Computed values

DFT-r2SCAN gives ordered Cd2PbSe1.5S0.5Te (C2) a volume of 33.6 Å³ per atom. mBEEF predicts that Mg2AuRh (P4/mmm) has a volume of 15.5 Å³ per atom. DFT-HSE06 gives LiLu2RuO6 (P2_1/c) a volume of 10.9 Å³ per atom. DFT-PBEsol gives Ag3CuCl4 (I-42m) a volume of 23.5 Å³ per atom. DFT-r2SCAN gives ScZrRuCo (P4mm) (-1.2% biaxial strain in the (100) plane) a volume of 15.9 Å³ per atom. SevenNet-0+D3(BJ) (machine-learned potential) gives MgGeP2O8 (C2/m) (-2% uniaxial strain along [001]) a volume of 10.4 Å³ per atom. Stillinger-Weber (force field) predicts that ordered Hg0.5Zn0.5Te (P-4m2) has a volume of 30.9 Å³ per atom. r2SCAN+SOC predicts that Zr5MoC2N4 (P-6m2) has a volume of 12.0 Å³ per atom. DFT-PBEsol gives MgCu2HfTe4 (I-42m) (-2% biaxial strain in the (001) plane) a volume of 28.6 Å³ per atom. DFT-r2SCAN predicts that Ag2CuAl9 (P-3m1) has a volume of 15.9 Å³ per atom. DFT-r2SCAN predicts that CaPtIn5 (P4/mmm) has a volume of 23.7 Å³ per atom. DFT (LDA) predicts that NiAs-type ScTe (P6_3/mmc) has a volume of 23.7 Å³ per atom. DFT-HSE06 predicts that In2Te5 (I4/m) (-4.5% biaxial strain in the (001) plane) has a volume of 33.2 Å³ per atom. In experiments on unstrained In2Te5 (C2/c), the volume is 35.19 Å³/atom (diffraction). r2SCAN+SOC gives Sc2ZrZnC (P4/mmm) a volume of 18.1 Å³ per atom. DFT-PBEsol gives V2CrFe (Fm-3m) a volume of 11.6 Å³ per atom. DFT-HSE06 predicts that NbW4Mo (C2/m) (at 6 GPa) has a volume of 15.7 Å³ per atom. HSE12s gives PbSe2 (I4/mcm) (at 0.5 GPa) a volume of 26.8 Å³ per atom. DFT-HSE06 gives ZnAc2O4 (I4/mmm) a volume of 14.8 Å³ per atom. DFT-r2SCAN gives wurtzite BAs (P63mc) (at 8 GPa) a volume of 13.0 Å³ per atom. In the lab, BAs (F-43m) at ambient pressure shows a volume of 13.63 Å³/atom (diffraction). r2SCAN+D3(BJ)-ATM predicts that RbLi2InBr4Cl2 (P-1) has a volume of 30.4 Å³ per atom. PET-OMat-S (machine-learned potential) predicts that BaMn2P2 (P-3m1) has a volume of 19.5 Å³ per atom. Experiment gives BaMn2P2 (I4/mmm) a volume of 21.29 Å³/atom (diffraction). DFT-r2SCAN gives ordered Hg0.25Zn0.75S0.5Se0.5 (Pm) (+1% uniaxial strain along [100]) a volume of 22.7 Å³ per atom. DFT-PBEsol gives BaRuAsO6 (P312) (remark: not the ground state) a volume of 14.2 Å³ per atom. DFT-PBEsol gives VZn3 (Pm-3m) a volume of 13.3 Å³ per atom. Measurements on it find a volume of 14.24 Å³/atom (diffraction).